* marcasite-type RuSb2 (Pnnm, no. 58): HSEsol theoretical largest Eg near the Fermi energy 0.518 eV, theoretical E_gap (HOMO-LUMO) 0.518 eV [experiment: band gap = 0.33 eV (electrical transport)]
* Cd2HgZn2S5 (Cm, no. 8), Cl_S (site 2 of 5), sublattice concentration 1/15: PBE+D3(BJ) theoretical largest Eg near the Fermi energy 0.529 eV, theoretical E_gap (HOMO-LUMO) 0.000 eV
* MoO3-II (P21/m, no. 11): rev-vdW-DF2 theoretical largest Eg near the Fermi energy 1.755 eV, theoretical E_gap (HOMO-LUMO) 1.755 eV [experiment: MoO3 (orthorhombic layered, Pnma): band gap = 3.0 eV]
* cubic SrTiO3, Ni_Ti, sublattice concentration 1/8: WC theoretical largest Eg near the Fermi energy 0.466 eV, theoretical E_gap (HOMO-LUMO) 0.296 eV [experiment: undoped SrTiO3 (cubic perovskite, Pm-3m): band gap = 3.2 eV]
* Cu2GaAlO4 (C2/m), under +2.4% of biaxial strain in the (10-10) plane: LDA+U theoretical largest Eg near the Fermi energy 1.425 eV, theoretical E_gap (HOMO-LUMO) 1.425 eV [experiment: unstrained CuAl0.5Ga0.5O2 (alloy, R-3m): band gap = 2.84 eV (optical absorption)]
* pyrargyrite (Ag3SbS3): LDA theoretical largest Eg near the Fermi energy 0.723 eV, theoretical E_gap (HOMO-LUMO) 0.723 eV [experiment: optical gap = 1.93 eV (pyrargyrite, single crystal, 300 K, synthetic crystal, absorption edge)]
* In2GaAlAs4 (Pmm2, no. 25), neutral As_In, simulation box of 32 atoms: HSE06@PBE theoretical largest Eg near the Fermi energy 0.409 eV, theoretical E_gap (HOMO-LUMO) 0.409 eV
* Cs2AgInCl6 double perovskite, neutral Ag_Cs, simulation box of 30 atoms: HSE06@PBE theoretical largest Eg near the Fermi energy 2.320 eV, theoretical E_gap (HOMO-LUMO) 2.320 eV
* ordered InSe0.5S0.5 (Pmn21, no. 31), neutral S_Se, simulation box of 32 atoms: PBEsol (remark: doubtful) theoretical largest Eg near the Fermi energy 0.814 eV, theoretical E_gap (HOMO-LUMO) 0.814 eV
* TiO2 (Pnma, no. 62), Br_O (2-fold site), sublattice concentration 1/16: WC theoretical largest Eg near the Fermi energy 2.791 eV, theoretical E_gap (HOMO-LUMO) 0.000 eV [experiment: undoped TiO2 (anatase, I41/amd): band gap = 3.3 eV (298 K, stated as direct)]
* Zn2SSe (R3m), Al substituting for Zn (next to 3 S and 1 Se), 1 in 14: revTPSS theoretical largest Eg near the Fermi energy 1.575 eV, theoretical E_gap (HOMO-LUMO) 0.000 eV
* TiSiO4 (Cmmm, no. 65): PBE theoretical largest Eg near the Fermi energy 1.143 eV, theoretical E_gap (HOMO-LUMO) 1.143 eV